{"formula": "Ga₃Nb", "sg": "I4/mmm", "case": "at 15 gigapascals", "experimental value": "Ga3Nb (I4/mmm) at ambient pressure: volume = 15.65 Å³/atom (293 K, diffraction)", "xc": "PBE", "atomic volume [A^3/atom]": 14.6}
{"formula": "α-alane", "case": "(10-10) in-plane biaxial strain of -0.75%", "experimental value": "unstrained AlH3 (R-3c): optical gap = 3.72 eV (powder, UV-vis diffuse reflectance absorption edge)", "xc": "HSE06@PBE", "calculated smallest direct gap [eV]": 3.930}